Formula  Symmetry  System  Theory  Remark  Result  experimental value
Pb4GeSe3Te2  R-3m  -  r2SCAN+rVV10  -  computed Eg^dir 0.481 eV  -
Mo2TiVO8  Cmmm, #65  -  PET-OMat-S (machine-learned potential)  not the ground state; doubtful: it relaxed to a cell whose proportions differ from the given one's by over 8%  volume 11.2 Å3/atom  -
Pt5Zn3  Pbam, #55  at the lattice parameters of Pt5Al3  r²SCAN  -  elastic-constant Debye temperature TD 279.1 K  -
C7H12Cl6N6O6  C2, #5  -  r2SCAN+D3(BJ)  doubtful  lattice constant a 17.31 Å  a = 17.865, b = 8.465, c = 6.117 Å (single crystal, 295 K, single-crystal X-ray diffraction, on the paper's own axes)
VMoPtNi  Pmmm, #47  -  HSE  doubtful: it includes the strain energy of another functional's geometry  heat of formation -0.27 eV atom⁻¹  -
RuRh  Pmma, #51  -  BEEF-vdW  -  DOS within ~0.2 eV of EF 1.248 states/eV per atom; ⟨vF⟩ 3.713 10⁵ m/s  -
cristobalite-type GeO2  P4_12_12, #92  -  r2SCAN-L  -  heat of formation -1.64 eV atom⁻¹  GeO2 (hexagonal, P3121): formation enthalpy = -132.58 kcal/mol (298 K, fluorine bomb calorimetry)
Sc5Sb  Cmmm, #65  -  GGA-PBEsol  -  volume 22.4 Å3/atom  -
CrB-type MnB  -  -  r2SCAN+SOC  -  DOS within ~0.2 eV of EF 0.294 states/eV per atom; max. atomic spin moment ms 2.183 μB; maximum absolute m_orb over all atomic sites 0.015 μB  -
RuAgF6  P-31c, #163  -  HSE  -  computed energy band gap 2.73 eV  -
PbSnSeTe  P4mm  +3% uniaxial strain along [001], other dimensions held  GGA-PBEsol  -  axial stress under uniaxial loading (tensile positive) 1.716 GPa  -
Pb2TiSnO6  Pmm2, #25  -  HSE  -  density 8.499 g/cm^3; nearest-neighbor distance averaged over all atoms 2.039 Å; lattice constant a 3.994 Å; b 7.925 Å; c 4.179 Å; average nearest-neighbor distance at the 12-coordinate Pb site 2.889 Å  -
MgLi2SiTe4  I-42m  -  GGA-PBEsol  -  GH 9.73 GPa; Hill-averaged Young's modulus 26.26 GPa; stiffness matrix element C11 41.37 GPa; stiffness matrix element C12 28.82 GPa; stiffness matrix element C13 22.83 GPa  -
CsHgGaF6  P312, #149  [11-20], [1-100] shear strain component = +3%  r²SCAN  -  CBM effective mass 0.79 m_e  -
C6H11AuCl2S3  P2_12_12_1, #19  [001] axis strained by +2%, remaining dimensions unchanged  DD-RSH-CAM  -  computed Eg^dir 6.450 eV  -
Ag3VF7  Cm, #8  -  HSE  -  net spin moment 0.09 μB per atom  -